Computed values

crystal & symmetry & case & experimental value & functional & remark & result \\
\hline
Na4V2O7 & P212121 & - & - & HSE & - & calculated energy band gap 5.32 eV \\
GeS & Pm & - & GeS (Pnma): band gap 1.6 eV & DD-r2SCANH with spin-orbit coupling & - & calculated energy band gap 1.15 eV \\
Ca2SnTe3 & P-3m1 & H interstitial defect & - & the study of a defect (r2SCAN+rVV10, against HSE06's band edges) & - & mid-gap defect formation energy in the most favourable chemical-potential limit 1.58 eV \\
Rb5Gd2Sc3O10 & P2/c & - & - & r2SCAN+rVV10 & - & bulk elastic modulus 100 GPa \\
TiSi2 & I41/amd & (116) surface & TiSi2 (Fddd): work function 3.95 eV & r²SCAN & - & WF 4.48 eV \\
Li6Hf2TiN6 & P-31m & - & - & r²SCAN & - & V/N 9.5 Å³/atom \\
LaPd3Ga8 & Pm-3m & - & - & r²SCAN & - & total magnetic moment per atom 0.00 μB/atom \\
Fe2(SeO3)2(SeO4) & P-1 & - & - & r2SCAN+U & - & total magnetic moment per atom 0.00 μB/atom \\
HgMo2Te4 & R-3m & - & - & HSE06+D3 & - & ΔHf -0.27 eV per atom \\
Mg2Co2NiSi & Cmcm & (011) facet & - & RPBE & on (011), next to Co, Mg, Ni and Si & dissociative adsorption barrier of gas-phase N2 (RPBE) 0.92 eV; activation barrier Ea for N2(ads) dissociation calculated with the RPBE functional 1.43 eV; DFT-RPBE transition state energy for dissociative chemisorption of N2 0.92 eV; RPBE energy of N2 fragments coadsorbed on neighboring sites -0.96 eV \\
SnGe8As & P-3m1 & - & - & r2SCAN+rVV10 & - & total magnetic moment per atom 0.00 μB/atom \\
ZrTaN & P3m1 & - & - & r²SCAN & - & ρ_calc 10.81 g/cc; decomposition energy (negative if stable) 142 meV/atom; atomization energy per atom 7.28 eV per atom; DOS(EF) 0.22 per eV per atom \\
Hf2TeO7 & P2_1/c & - & - & r²SCAN & - & bulk elastic modulus 138 GPa \\
ErPt & P6_3/mmc & - & ErPt (Pnma): formation enthalpy -237 kJ/mol (powder, direct synthesis calorimetry) & GGA-PBEsol & - & ΔHf -1.22 eV per atom \\
Y3C2 & P-3m1 & - & - & r2SCAN+rVV10 & the magnetic order is undecided & total magnetic moment per atom 0.00 μB/atom \\
AgZn6AlTe2S6 & Cm & - & - & the study of doping limits (r2SCAN, against HSE06's band edges) & - & n-type dopability limit below the conduction-band minimum (CBM) 1.08 eV; E_pin(p-type) − E_VBM 0.74 eV; lower of the two doping limits, each measured into the gap from its band edge 0.74 eV \\
NaCu3Mn4O12 & Im-3 & - & - & r²SCAN & - & total magnetic moment per atom 0.50 μB/atom \\
Ca2LaGa3ZrSi2O14 & C2 & - & - & HSE & - & ΔHf -2.87 eV per atom \\
Ti4NiCd4 & I4/mmm & - & - & r²SCAN & - & total magnetic moment per atom 0.73 μB/atom \\
PtSnOsTe2S & P2_1 & - & - & r²SCAN & - & V/N 21.1 Å³/atom \\
Ga3Sb2P & Cc & - & - & r2SCAN+rVV10 & - & ΔHf -0.28 eV per atom \\
KCdP & P6_3/mmc & - & - & the study of doping limits (r2SCAN, against HSE06's band edges) & - & n-type dopability limit below the conduction-band minimum (CBM) -0.70 eV \\
Ho3Ni6Si2 & Im-3m & - & - & r²SCAN & - & ΔHf -0.68 eV per atom \\
AgSe & P6_3mc & - & - & r²SCAN & - & ρ_calc 6.05 g/cc; decomposition energy (negative if stable) 194 meV/atom; atomization energy per atom 2.61 eV per atom; DOS(EF) 0.85 per eV per atom \\